DFT results

## karrooite (magnesium dititanate), (001) surface plane, 15.0 Å thick film
PBEsol results
calculated energy band gap: 2.3 eV
measured: bulk MgTi2O5 (pseudobrookite, Cmcm): band gap = 3.4 eV

## Nb3V3As2 [R32]
PBE results
calculated energy band gap: 0.0 eV

## ordered YSc0.5Al0.5Ga2N4 [C2/m, No. 12]
rev-vdW-DF2 results
calculated energy band gap: 1.3 eV

## silicon disulfide (SiS2), (110) surface slab, ~14 Å thick
HSE06 results
calculated energy band gap: 3.5 eV

## α-tin monosulfide (110) [Pnma, No. 62], 7.6 Å thick film
LDA results
calculated energy band gap: 1.0 eV
measured: bulk SnS (Pnma): band gap = 1.09 eV (300 K, indirect)

## ordered Zr0.5Ti0.5Si (010) [Pmn21, No. 31], 20.1 Å thick film
LDA results
calculated energy band gap: 0.0 eV

## copper(II) selenide (CuSe) [F-43m, No. 216], (110) surface plane, 9.6 Å thick film
PBEsol results
calculated energy band gap: 0.0 eV

## Al2YN3 (100) [P21/m, No. 11], 11.1 Å thick film
r2SCAN results
calculated energy band gap: 0.2 eV

## Nb3NaK2S9 [P3m1, No. 156]
PBE0@PBE results
calculated energy band gap: 2.1 eV

## rhombohedral BiI3 [R-3], sheet, 2 layers
PBE0@PBE results
calculated energy band gap: 3.8 eV
measured: BiI3 (6-layer polytype, R-3): band gap = 2.8 eV (film, 1 layer, scanning tunnelling spectroscopy)

## Ni3Pd2 [C2/m, No. 12]
LDA results
calculated energy band gap: 0.0 eV

## monoclinic dicopper tin trisulfide (010), 17.1 Å thick film
PBE results
calculated energy band gap: 0.2 eV

## CsRbCl2 [P-3m1], (10-10) surface, 16.0 Å film
HSE06@PBE results
calculated energy band gap: 5.8 eV

## W2MoS3Se3 [Cm], sheet, 2 layers
HSE06@PBE results
calculated energy band gap: 1.8 eV

## demicheleite-(Br) (bismuth sulfobromide)
HSE06 results
calculated energy band gap: 2.6 eV
measured: band gap = 1.88 eV (SbSI type)

## ZnPbPF (100) [P4/nmm, No. 129], 7.9 Å thick film
PBE results
calculated energy band gap: 1.2 eV

## Sn3C2Ge [P3m1], (11-20) surface, 5.6 Å film
LDA results
calculated energy band gap: 0.0 eV

## MgF2 [Pa-3], (001) surface, 7.4 Å film
HSE06@PBE results
calculated energy band gap: 7.8 eV
measured: bulk MgF2 (P42/mnm): band gap = 12.4 eV (reflectance)

## CdNi2O4 [I41/a, No. 88]
PBEsol results
calculated energy band gap: 0.0 eV

## ordered Na0.5Li0.5Cl [P4/mmm, No. 123]
r2SCAN results
calculated energy band gap: 6.5 eV

## L21 InNi2Mn
PBE results
calculated energy band gap: 0.0 eV

## zinc-blende mercury telluride
AM05 results
calculated energy band gap: 0.0 eV
measured: band gap = 0 eV (a semimetal, at an unstated temperature)

## Ti2BaPbO6 [P4/mmm, No. 123]
HSE03 results
calculated energy band gap: 2.9 eV

## wurtzite silicon carbide
HSE06 results
calculated energy band gap: 3.2 eV
measured: band gap = 3.3 eV (2H, 298 K, indirect, approximate)

## ZnMgAsCl [P3m1, No. 156], atomically thin sheet, 1L nanosheet
r2SCAN+D3(BJ) results
remark: doubtful: the gap is so narrow that the bands may be crossed or inverted
calculated energy band gap: 0.1 eV

## ordered Sb2Se1.5Te1.5 [C2/m, No. 12], atomically thin sheet, 1L nanosheet
rev-vdW-DF2 results
calculated energy band gap: 0.6 eV
measured: bulk Sb2Se1.5Te1.5 (alloy): optical gap = 0.09 eV (optical properties)

## ordered In0.5Ga0.5As [Cm, No. 8]
HSE06+D3(BJ) results
calculated energy band gap: 0.2 eV
measured: In0.5Ga0.5As (alloy): band gap = 0.8 eV (polycrystal, 100 K, direct, n = 5e16 to 2.5e18 cm-3, photoconductivity)

## thortveitite-type indium germanate
LDA results
calculated energy band gap: 1.9 eV
measured: band gap = 4.43 eV

## indium nitride (InN), (10-10) surface plane, 6.2 Å thick film
HSE06 results
calculated energy band gap: 1.3 eV
measured: bulk InN (P63mc): band gap = 0.7 eV (approximate)

## rutile GeO2 [P42/mnm], (110) surface, 12.5 Å film
PBEsol results
calculated energy band gap: 1.5 eV
measured: bulk GeO2 (rutile, P42/mnm): band gap = 4.68 eV

## Cu2AgNi [P4mm, No. 99]
PBEsol results
calculated energy band gap: 0.0 eV

## GeBiSbTe4 [R3m]
HSE06 results
remark: doubtful: the step to a band edge, which was taken from another method's bands, may not hold here
calculated energy band gap: 0.3 eV
measured: GeBiSbTe4 (trigonal, R-3m): band gap = 0.2 eV